Calculated properties

PBEsol run on TiP-type ZrAs [P63/mmc], at 16 GPa finished: volume = 18.0 Å³/atom; vs experiment: ZrAs (P63/mmc) at ambient pressure: volume = 20.16 Å³/atom (diffraction)
BLYP run on Sc2GaN3 [P-3m1, No. 164] finished: volume = 11.3 Å³/atom
PW91 run on wurtzite BN, pressurized to 3 GPa finished: volume = 5.9 Å³/atom; vs experiment: BN (F-43m) at ambient pressure: volume = 5.91 Å³/atom (diffraction)
PBE run on NbGa3 [I4/mmm], -0.75% biaxial strain in the (001) plane finished: volume = 16.0 Å³/atom; vs experiment: unstrained NbGa3 (I4/mmm): volume = 15.69 Å³/atom (diffraction)